Compound  Symmetry  System  Method  Result  lab value
Au2H2PCl  Pm  -  optB88-vdW  calculated E_gap 0.6 eV  -
cristobalite-type GeO2  P41212  -1% equibiaxial strain in (001)  PBE  volume 15 Å^3/atom  unstrained GeO2 (P42/mnm): volume = 9.20 Å³/atom (diffraction)